Simulation summary

According to r2SCAN, LiMn6ZnC2 [Imm2] has an average volume per atom of 12.8 A^3/atom.
At the PBEsol level, TiV2S4 [C2/m] shows an average volume per atom of 15.2 A^3/atom.
According to r2SCAN, tetragonal GaFeIr₂ [No. 123] has an average volume per atom of 13.7 A^3/atom.
At the r2SCAN+U level, monoclinic VMnLi₂O₄ [No. 10] shows an average volume per atom of 9.3 A^3/atom.
At the r2SCAN+U level, trigonal vanadium(II) oxide (VO) [No. 156] shows an average volume per atom of 10.2 A^3/atom. When VO (Fm-3m) is measured, the volume is 8.74 Å³/atom (diffraction).
At the r2SCAN+rVV10 level, monoclinic BaSi₃P₂Se₄ [No. 5] shows an average volume per atom of 24.7 A^3/atom.
At the r2SCAN+D4 level, monoclinic C₃Se₂Cl₄ [No. 11] shows an average volume per atom of 21.6 A^3/atom.
At the r2SCAN+U level, monoclinic CrMnGeO₆ [No. 6] shows an average volume per atom of 9.4 A^3/atom.
At the r2SCAN level, AlPO4 [Cmcm] shows an average volume per atom of 9.7 A^3/atom. As measured, AlPO4 (P3121) has a volume of 12.86 Å³/atom (diffraction).
At the r2SCAN level, hexagonal Ar₄CsKSe [No. 187] shows an average volume per atom of 36.5 A^3/atom.
At the r2SCAN level, triclinic CoMnC₃N₃ [No. 2] shows an average volume per atom of 13.2 A^3/atom.
According to r2SCAN, tetragonal Ga₄Ba [No. 139] has an average volume per atom of 22.4 A^3/atom. Experiment gives it a volume of 22.48 Å³/atom (diffraction).
At the r2SCAN level, rhombohedral AlTlO₂ [No. 155] shows an average volume per atom of 14.9 A^3/atom. As measured, AlTlO2 (R-3m) has a volume of 14.90 Å³/atom (diffraction).
According to r2SCAN+rVV10, tetragonal PdCs₂F₄ [No. 139] has an average volume per atom of 23.8 A^3/atom.
At the r2SCAN+rVV10 level, rhombohedral InMg₂NaSe₄ [No. 166] shows an average volume per atom of 24.8 A^3/atom.
At the r2SCAN level, Fe3InTe3 [C2/m] shows an average volume per atom of 23.6 A^3/atom.